DFT results

DFT (LDA) predicts that Ag2AlInO4 (C2/m) has a volume of 12.3 Å3/atom.
DFT-PBEsol predicts that GeSi3 (P-4m2) (remark: without LO-TO splitting) has a highest-frequency Γ mode without LO–TO splitting of 487 1/cm. Experimentally, Si0.75Ge0.25 (diamond-type random alloy, Fd-3m) has a highest zone-centre phonon of 502 cm⁻¹ (film, 300 K, Raman scattering).
HISS gives zircon scandium vanadate (under an applied pressure of 2 GPa) (remark: without LO-TO splitting) a highest-frequency Γ mode without LO–TO splitting of 1006 1/cm. In experiments on ScVO4 (I41/amd) at ambient pressure, the highest zone-centre phonon is 914.2 cm⁻¹ (powder, Raman).
mBEEF predicts that YTi2Mn3 (P4/mmm) (remark: doubtful: the cell isn't fully relaxed) has a net spin moment of 1.19 Bohr magnetons per atom.
DFT-HSE06 gives BaMgPt2O6 (Amm2) a theoretical E_g of 2.36 eV.
PET-MAD-S 1.6 (machine-learned potential) gives Ag2Zn3 (R-3m) a minimum optical phonon frequency ω_min at the Γ point (imaginary modes negative) of 86.19 1/cm.
r2SCAN+rVV10 predicts that Mg3Hg4S5Se2 (R3m) has a CBM effective mass of 0.10 m_0.
DFT-HSE06 gives indium monoxide (I4/mmm) a theoretical E_g of 1.68 eV.
HSEsol gives copper gallium diselenide (P3m1) a theoretical E_g of 0.00 eV. Experimentally, CuGaSe2 (chalcopyrite, I-42d) has a band gap of 1.68 eV (300 K).
M06 gives Ca2CuO2Br (R-3m) a theoretical direct gap E_g,dir of 5.252 eV.
HSE12s+SOC gives GeSiC (P3m1) (at 1.5 GPa) a theoretical E_g of 0.00 eV.
DFT-PBEsol gives La3Y3Mg2InAl3 (Imm2) a volume of 26.1 Å3/atom.
DFT-r2SCAN gives KInMoWO8 (P3m1) a static dielectric constant κ of 6.4.
DFT-PBEsol predicts that Cd2Mg2SSe3 (P3m1) has an E_f of -0.91 eV per atom.
DFT-HSE06 gives MgZn3Se3Te (P3m1) a theoretical direct gap E_g,dir of 1.514 eV.
DFT-r2SCAN gives Mg3NSb (Pm-3m) an isotropic Poisson ratio (VRH) of 0.189, a longitudinal wave speed c_L in a polycrystal of 6.516 km/s, a polycrystalline transverse sound velocity of 4.035 km/s and a Θ_D (elastic) of 522.0 K.
DFT-HSE06 predicts that AgCdAsO4 (I-4) has a volume of 17.2 Å3/atom.
DFT-HSE06 predicts that InGa3As4 (Pm) has a volume of 24.3 Å3/atom.
rVV10 predicts that TiSn3S3Se5 (P3m1) has a theoretical direct gap E_g,dir of 0.394 eV.
DFT-r2SCAN predicts that Ba4GeP (P4/mmm) (+3.6% [110]/[001] shear strain) has an electronic density of states near the Fermi level (within about 0.2 eV) of 0.629 states/eV per atom, an energy difference ΔE with respect to the unstrained lattice of 1.168 meV atom⁻¹ and a shearing stress of 0.263 GPa.
DFT-PBEsol predicts that HfNbN (Pmn21) has a resistivity ρ at 300 K of 36.4 μΩ cm.
DFT-PBEsol predicts that Ti4FeS4 (I4/m) has an electronic density of states near the Fermi level (within about 0.4 eV) of 0.525 states/eV per atom, a degree of spin polarisation around E_F of 1.82 %, a Hill shear modulus of 66.90 GPa, a Young's modulus (Voigt–Reuss–Hill average) of 168.5 GPa, an elastic tensor component C11 of 184.3 GPa and an elastic tensor component C12 of 94.31 GPa.
DFT-PBEsol gives LaYCu2Se4 (P-3m1) a harmonic average of the effective mass of holes over crystal directions of 0.564 m_0, an elastic tensor component C11 of 54.77 GPa, an elastic tensor component C12 of 28.09 GPa, an elastic tensor component C13 of 45.49 GPa and an elastic tensor component C33 of 131.8 GPa.
DFT-PBEsol gives KTlInNbTe4 (I222) (remark: doubtful) a mean high-frequency relative permittivity of 11.07 and a polarization-averaged long-wavelength refractive index of 3.327.
rev-vdW-DF2 predicts that TaIrSn (F-43m) has a harmonic average of the effective mass of holes over crystal directions of 0.714 m_0.
DFT-PBEsol gives Mg2Cd3S5 (R3m) (-0.75% (0001) biaxial strain) a minimum optical phonon frequency ω_min at the Γ point (imaginary modes negative) of 29.52 1/cm, a mean high-frequency relative permittivity of 5.317, a polarization-averaged long-wavelength refractive index of 2.306 and a birefringence Δn (n_e − n_o) of -0.014.
DFT-HSE06 gives CaAg2Ge2 (I4/mmm) (+2% [110] uniaxial strain) a minimum optical phonon frequency ω_min at the Γ point (imaginary modes negative) of 58.29 1/cm.
PBE0-1/3 predicts that LiHf2N3 (P-3m1) has a theoretical E_g of 4.23 eV.
DFT-r2SCAN predicts that hawleyite (cadmium sulfide) (+2.4% [111] uniaxial strain) has an energy difference ΔE with respect to the unstrained lattice of 3.139 meV atom⁻¹ and a σ (uniaxial, tension positive) of 1.684 GPa.
optB88-vdW gives Sc2InAlN4 (R3m) a harmonic average of the effective mass of holes over crystal directions of 0.623 m_0.
DD-r2SCANH+SOC gives Zn2SnSiO6 (R3) a theoretical direct gap E_g,dir of 5.708 eV.
DFT-HSE06 predicts that Mn2FeSi (P4/mmm) (on the lattice of Mn2FeZn) (remark: doubtful: it relaxed to a cell whose proportions differ from the given one's by over 8%) has a minimum optical phonon frequency ω_min at the Γ point (imaginary modes negative) of 143.3 1/cm.